Calculated properties

formula	symmetry	system	method	remark	result	measured
Li6FeCl8 Suzuki phase	-	-	DFT-LDA	-	V/N 16.4 Å^3/atom	-
rocksalt indium nitride	Fm-3m	-	DFT (PBEsol)	-	Hill shear modulus 105.7 GPa; Young's modulus (Voigt–Reuss–Hill average) 265.6 GPa; c11 291.4 GPa; c12 126.4 GPa; c44 124.8 GPa; Poisson's ratio (Voigt–Reuss–Hill average) 0.256	-
MgPb2S2Se	Imm2	+1.5% (100) biaxial strain, out-of-plane dimension fixed	GLLB-SC	-	m_e* 0.28 mₑ	-
R8 silicon	-	(0001) in-plane biaxial strain of +1%	spline MEAM (force field)	doubtful: this method may have relaxed the cell to another structure than the given one	V/N 17.5 Å^3/atom	unstrained Si (Fd-3m): volume 20.02 Å³/atom (300 K, diffraction)
bismuth sulfide	R-3m	-	DFT-LDA	-	Hill shear modulus 29.85 GPa; Young's modulus (Voigt–Reuss–Hill average) 74.21 GPa; c11 107.7 GPa; c12 30.61 GPa; c13 30.54 GPa	Bi2S3 (Pnma): Young's modulus 41.5 GPa
MoReTe4	P-6m2	4 GPa	rev-vdW-DF2	-	relative change in volume ΔV/V_0 -8.947 %	-
Au	Fm-3m	-	DFT-LDA	-	V/N 16.6 Å^3/atom	volume 16.96 Å³/atom (diffraction)
NbReS2Se2	R3m	+3% (0001) biaxial strain, out-of-plane dimension fixed	LDA (VWN)	doubtful: the average over energy may be far from the value at the Fermi level itself, and can even change the other way	electronic density of states near the Fermi level (within about 0.2 eV) 0.663 states/eV per atom	-
CdHg2ZnTe4	Pmm2	under uniaxial strain of -1.2% in the [001] direction	MACE-MPA-0+D3(BJ) (machine-learned potential)	-	V/N 33.4 Å^3/atom	-
NaCs3H4	Pmmm	-	DFT (PBE)	doubtful	directionally averaged hole effective mass (harmonic mean) 0.658 mₑ	-
HfMoN2	P-3m1	-	PW91	-	N(E_F) 0.243 states/eV per atom; average Fermi velocity 3.901 10⁵ m/s	-
Sr2ScNbO6	I4/m	-	DFT (PBEsol)	-	V/N 12.9 Å^3/atom	-
thallium lead iodide	Pm-3m	6 GPa	DFT (PBE)	-	directionally averaged hole effective mass (harmonic mean) 0.038 mₑ	-
ZrSi4CGe4	R3m	-	DFT (PBEsol)	-	electronic density of states near the Fermi level (within about 0.2 eV) 0.455 states/eV per atom	-
Al4SeS3	P3m1	-	DFT (PBEsol)	-	directionally averaged hole effective mass (harmonic mean) 0.535 mₑ	-
CoCuSi2	Pmc21	(001) in-plane biaxial strain of +1.5%	DFT (PBEsol)	-	V/N 12.4 Å^3/atom	-
YSc2InN4	R3m	(0001) in-plane biaxial strain of +0.75%	DFT (PBE)	doubtful	directionally averaged hole effective mass (harmonic mean) 0.554 mₑ	-
GeSiO4	C2	under uniaxial strain of -3% in the [001] direction	DFT (PBE)	-	V/N 15.6 Å^3/atom	-
SrAg4AsSb	R3m	-	r²SCAN+rVV10	-	theoretical band gap 0.00 eV	-
Cd2ZnS3	I-4m2	+3% (001) biaxial strain, out-of-plane dimension fixed	AM05	-	theoretical band gap 1.31 eV	-
bismuth scandate	R3c	(0001) in-plane biaxial strain of -0.5%	LDA+SOC	-	m_e* 0.82 mₑ	-
Ru2Pd2GeSi3	Pm	-	PET-OMat-S (machine-learned potential)	-	lowest q = 0 optical phonon frequency ν_opt (minus sign if imaginary) 97.18 cm⁻¹	-
CdMgCl4	-	sheet, +3.2% biaxial strain in its plane	DFT (PBE)	-	mean nearest-neighbour distance 2.589 Å; z_max − z_min of the atomic positions 2.731 Å; d_min(Cl–first shell) 2.562 Å; d_max from Cl to its first coordination shell 2.705 Å	-
Hg2Zn4Se3Te3	P3m1	-	r2SCAN meta-GGA	-	V/N 27.8 Å^3/atom	-